First-principles data

In2O3 (Pbcn, No. 60) by hybrid DFT (HSE06) -> formation energy -1.58 eV/atom [experiment: In2O3 (Ia-3): formation enthalpy -925.8 kJ/mol (298 K, Kubaschewski thermochemical tables)]
WPt2 (Immm, No. 71) by DFT (r2SCAN) -> density ρ 20.97 g cm⁻³, energy relative to competing phases -76 meV/atom, cohesive energy 6.78 eV/atom, density of states at the Fermi level 0.55 per eV per atom
KNaLaTaO5 (P4/nmm, No. 129) by DD-RSH-CAM with spin-orbit coupling -> calculated band gap 6.90 eV
Cu3AsSeS3(20-1) (Cm, No. 8) by DFT (r2SCAN) -> surface energy γ 0.33 J/m2
Cs2TeS2 (Cmc21), (100) surface by r²SCAN+rVV10 -> surface energy γ 0.34 J/m2
SrMgIn3 (I-4m2, No. 119) by r²SCAN with the coupling to phonons -> r2SCAN electronic specific heat coefficient γ, including any spin-orbit correction 3.51 mJ/(mol K²)
ordered In0.5Al0.5N (Pna21, No. 33) by Boltzmann equation in r²SCAN -> proportion of κL due to wave-like phonon tunnelling at 300 K (Boltzmann equation, r2SCAN) 0.00 %, ratio of maximum to minimum directional lattice thermal conductivity at 300 K from the Boltzmann transport equation with the r2SCAN functional 1.08, minimum principal component of κph(300 K) from the BTE at the r²SCAN level 49.84 W/(m K), r2SCAN average phonon linewidth-to-frequency ratio at 300 K 0.4 %, average κL at 300 K (BTE, r2SCAN) 52.14 W/(m K)
ZrTi2C (Cmmm, No. 65) by DFT (r2SCAN) -> total magnetic moment per atom 0.00 μB per atom
BiSe2 (C2/m, No. 12) by AMSET without the carriers' screening of phonons (r²SCAN's bands fitted to HSE06's, with spin-orbit coupling) -> fraction of hole scattering due to polar phonons in the pure crystal at 900 K 94 %, AMSET peak σS² along the most favorable axis divided by σS² along the least favorable axis at equal p-type doping and 900 K 10.2, AMSET best-axis power factor S²σ at optimal hole doping at 900 K 28.7 μW/(cm K²), AMSET-predicted p-type electrical conductivity at a carrier density of 10¹⁹ cm⁻³ and T = 900 K 27 S/cm, hole mobility at p = 10¹⁹ cm⁻³ and 900 K (AMSET) 16 cm²/Vs
PdV2O6 (P-1, No. 2) by r²SCAN+U -> density ρ 4.91 g cm⁻³, energy relative to competing phases 19 meV/atom
Cu3CdO4 (Pm-3n, No. 223) by r²SCAN+U -> bulk modulus 177 GPa
FeCo6Ga5 (Cmmm) by DFT (r2SCAN) -> density ρ 9.01 g cm⁻³, energy relative to competing phases 20 meV/atom, cohesive energy 4.12 eV/atom, density of states at the Fermi level 0.31 per eV per atom
Ba2CoSi2O7 (P-421m) by r²SCAN+U -> lowest optical phonon frequency ω_opt(Γ) 59 cm⁻¹
Fe10GaB3 (Fm-3m) by DFT (r2SCAN) -> total magnetic moment per atom 1.68 μB per atom
BaHgS2 (Pmc21) by r²SCANh -> cell volume per atom 28.4 A^3/atom [experiment: volume 27.86 Å³/atom (296 K, diffraction)]
Y5Sb4S (I4/m), (001) surface by r²SCAN+rVV10 -> WF 3.64 eV
Ti3Zn2Ga (Cmmm, No. 65), wavelength: 555, thickness: 200 by PBEsol, from the optical spectrum -> Drude plasma frequency 4.13 eV
Pr2SeS2 (Pnma) by hybrid DFT (HSE06) (remark: 4f moments left out) -> total magnetic moment per atom 0.00 μB per atom
Th3N4 (R-3m, No. 166) by DFT (r2SCAN) -> αV/3 at 300 K (r2SCAN, full QHA) 8.5 ×10⁻⁶ K⁻¹, percentage of the positive CTE contribution offset by negative-Grüneisen modes at 300 K (r2SCAN) 1 %
CuC3N3H5SBr (P21/c, No. 14) by r²SCAN+rVV10 -> bulk modulus 16 GPa
InAlSe3(10-11) (P61, No. 169) by r²SCAN+rVV10 -> surface energy γ 0.51 J/m2
spinel MgSc2Se4 (Fd-3m, No. 227) by a thermal average over PBEsol's bands (fitted to HSE06's, with spin-orbit coupling) -> hole conductivity effective mass (HSE06 bands) 0.756 m0
ordered Hf0.75Zr0.25N (P63/mmc, No. 194) by Meep, on r²SCAN -> WGP ER (λ = 248 nm) 20.2 dB, WGP transmission T (λ = 248 nm) 53 %
Hg2ZnTe3 (Cc, No. 9), temperature: 300 by Boltzmann equation in PET-MAD, on a structure that the potential relaxed and DFT didn't -> proportion of lattice thermal conductivity due to interband phonon tunnelling at 300 K (Boltzmann transport, machine-learned interatomic potential) 8.08 %, τ_4ph⁻¹/τ_tot⁻¹ for heat-carrying phonons at T = 300 K (machine-learned potential, Boltzmann equation) 29.1 %, phonon MFP at 50% of cumulative κL at 300 K from the Boltzmann transport equation with an MLIP 86.6 nm, a-axis lattice thermal conductivity at 300 K (BTE, machine-learned potential) 1.16 W/(m K), lattice contribution to the thermal conductivity along b at 300 K (Boltzmann transport, ML interatomic potential) 0.81 W/(m K), κL,c(300 K) from MLIP + phonon BTE 1.25 W/(m K)